## CaMg2In (space group F-43m)
r²SCAN results
mean atomic volume: 25 Å^3/atom

## tetragonal UP2Se6 (space group P42/m, #84)
r2SCAN+rVV10 results
mean atomic volume: 28 Å^3/atom

## Cs5InPb8 (space group R-3m)
r²SCAN results
mean atomic volume: 45 Å^3/atom

## tetragonal Sr2MgGa7 (space group P-4m2, #115)
r²SCAN results
mean atomic volume: 21 Å^3/atom

## La3ScGe2 (space group Immm)
r²SCAN results
mean atomic volume: 28 Å^3/atom

## trigonal LiBiMgF6 (space group P-31c, #163)
r²SCAN results
mean atomic volume: 13 Å^3/atom

## tetragonal Ra2ThS6 (space group P42/nmc, #137)
r2SCAN+rVV10 results
mean atomic volume: 28 Å^3/atom

## monoclinic La6Pt5 (space group C2/m, #12)
r²SCAN results
mean atomic volume: 30 Å^3/atom

## TlGeRuO6 (space group P312)
r²SCAN results
mean atomic volume: 12 Å^3/atom

## tetragonal Sc3CuAu2 (space group P4/mmm, #123)
r²SCAN results
mean atomic volume: 19 Å^3/atom

## orthorhombic Zr2Co3Si5 (space group Ibam, #72)
r²SCAN results
mean atomic volume: 14 Å^3/atom

## tetragonal Cs2NbBr2Cl4 (space group I4/mmm, #139)
r2SCAN+rVV10 results
mean atomic volume: 31 Å^3/atom

## triclinic C30H38N4O6S2 (space group P-1, #2)
r2SCAN+rVV10 results
mean atomic volume: 9 Å^3/atom

## triclinic C12H14Cl8N2Sb2 (space group P-1, #2)
r2SCAN+rVV10 results
mean atomic volume: 14 Å^3/atom
experimental value: volume 14.87 Å³/atom (diffraction)

## cubic Y2CuGa (space group Fm-3m, #225)
r²SCAN results
mean atomic volume: 22 Å^3/atom

## orthorhombic La2Cu3In (space group Fmmm, #69)
r²SCAN results
mean atomic volume: 23 Å^3/atom